DFT results

A freestanding sheet of tetragonal Nb5Se2 in I4/mmm, no. 139 (1-layer-thick film) was studied in rVV10, where its mean density of states in a window of roughly ±0.2 eV centred on EF equals 0.827 states/eV per atom.
Pb substituting for Mg in Mg4IrCu in I422 (1 in 32) was studied in r2SCAN+SOC, where its mean density of states in a window of roughly ±0.4 eV centred on EF equals 0.292 states/eV per atom.
Within PBEsol, the point defect Bi_Sb in cubic RhGaSb in F-43m, no. 216 (substituted fraction x = 1/8) is found to have a mean density of states in a window of roughly ±0.4 eV centred on EF of 0.398 states/eV per atom.
orthorhombic V2W6Sn in Immm, no. 71 was studied in PET-OMAD-S (machine-learned potential), where its mean atomic volume equals 16 A^3/atom.
A freestanding sheet of monoclinic Sb2STe2 in Pm, no. 6 (2L) was studied in HSE06+D3, where its cleaving energy equals 0.2 J/m².
The (100) surface of TaNi4Ga in C2/m (6.4 Å film) was studied in optB88-vdW, where its work function equals 4.6 eV.
AlIn3Ga2Te6 in Cm was studied in AM05 (remark: doubtful: it includes the strain energy of another functional's geometry), where its heat of formation equals -0.2 eV atom⁻¹.
The (010) surface of Y2IrNi in Amm2 (5.8 Å film) was studied in r²SCAN, where its mean nearest-neighbour distance equals 2.646 Å, its geometric slab thickness excluding atomic radii equals 4.029 Å and its shortest interatomic contact equals 2.396 Å.
Within r²SCAN, the (110) facet of tetragonal Ta8V in I4/mmm, no. 139 (thickness t = 13.8 Å) is found to have a mean density of states in a window of roughly ±0.2 eV centred on EF of 1.258 states/eV per atom.
tetragonal HfTa4C5 (tetratantalum hafnium pentacarbide) in I4/m, no. 87 was studied in r²SCAN, where its a-axis lattice constant equals 7.101 Å, its c-axis lattice parameter equals 4.495 Å, its volumetric mass density equals 14.10 g cm⁻³, its mean nearest-neighbour distance equals 2.231 Å and its shortest interatomic contact equals 2.228 Å.
Within r²SCAN, the point defect S_Br (4-fold site) in monoclinic ordered Cs0.4Li0.6Br in C2/m, no. 12 (substituted fraction x = 1/15) is found to have a ΔE_sub of 2.8 eV.
The (11-20) facet of trigonal BaMnWO6 in P312, no. 149 (thickness t = 7.6 Å) was studied in PBEsol, where its total magnetic moment per atom equals 0.3 μB per atom.
Within PET-MAD-S 1.6+D3(BJ) (machine-learned potential), monoclinic CuAg3Cd2Ge2Te8 in C2, no. 5 is found to have a G_Hill of 14.14 GPa, an E_VRH of 38.49 GPa, a maximum zone-centre vibrational frequency of the computational cell of 223.6 cm⁻¹, an energy of mixing ΔE_mix (reference states: Cu2CdGeTe4 and Ag2CdGeTe4, both in space group I-42m) of 3.017 meV/atom, a Voigt-Reuss-Hill Poisson ratio ν_VRH of 0.361 and a longitudinal sound speed in the polycrystalline material of 3.295 km s⁻¹.
Within r²SCAN, the point defect V_Mg^× in tetragonal MgTiPd in P4/nmm, no. 129 (54 atoms per supercell) is found to have a mean density of states in a window of roughly ±0.4 eV centred on EF of 0.532 states/eV per atom.
Within PBEsol, the point defect Ti_Mo in hexagonal VMo2CrN4 in P-6m2, no. 187 (substituted fraction x = 1/8) is found to have a mean density of states in a window of roughly ±0.4 eV centred on EF of 0.449 states/eV per atom.
The (11-20) facet of trigonal La6Co2Pd in P-31m, no. 162 (thickness t = 13.9 Å) was studied in HSE06, where its mean density of states in a window of roughly ±0.2 eV centred on EF equals 0.784 states/eV per atom.
The (11-20) facet of trigonal PtNi3Cu2Al4 in P3m1, no. 156 (thickness t = 4.0 Å) was studied in PBEsol, where its mean density of states in a window of roughly ±0.2 eV centred on EF equals 0.593 states/eV per atom.
Within HSE06, a (11-20) film of CaNiSi2 (about 8 Å thick (on the ordered crystal's own axes), with Ba for the outermost Ca) is found to have a calculated band gap Eg of 0.0 eV.
tetragonal Rh2ZnPdBi8 in I4/mmm, no. 139 was studied in r2SCAN+SOC (remark: doubtful), where its mean density of states in a window of roughly ±0.4 eV centred on EF equals 0.363 states/eV per atom and its energy of mixing ΔE_mix (reference states: RhPdBi4 and RhZnBi4, both in space group P4/mmm) equals -17.77 meV/atom.
Within MACE-MPA-0 (machine-learned potential), beta-cristobalite silica in I-42d, no. 122 is found to have a heat of formation of -3.0 eV atom⁻¹. When SiO2 (phase not stated) is measured, the formation enthalpy is -910.7 kJ/mol (298 K).
Within r²SCAN, the (110) facet of tetragonal TiNbPdZn in P4mm, no. 99 (thickness t = 7.9 Å) is found to have a mean density of states in a window of roughly ±0.2 eV centred on EF of 0.717 states/eV per atom.
Within r²SCAN, the point defect Pb_Al (site 6 of 6) in monoclinic Al6N2P3As in Cm, no. 8 (substituted fraction x = 1/18) is found to have an a-axis lattice constant of 13.80 Å, a lattice constant b of 3.640 Å, a c-axis lattice parameter of 8.532 Å, a mean shortest interatomic distance from the doping site of 2.397 Å and a ΔV_atom/V_atom of 2.439 %.
Within r2SCAN+D3(BJ), monoclinic gallium telluride is found to have an a-axis lattice constant of 17.74 Å, a lattice constant b of 4.085 Å and a c-axis lattice parameter of 10.60 Å. Experimentally, GaTe (C2/m) has a = 17.404, b = 4.077, c = 10.456 Å (on the paper's own axes).
NaFeGe2O6 pyroxene was studied in PBEsol+DMFT (remark: not the ground state), where its largest paramagnetic-state d-shell local moment at long times equals 4.723 μB and its max. d-shell μ_inst equals 4.749 μB.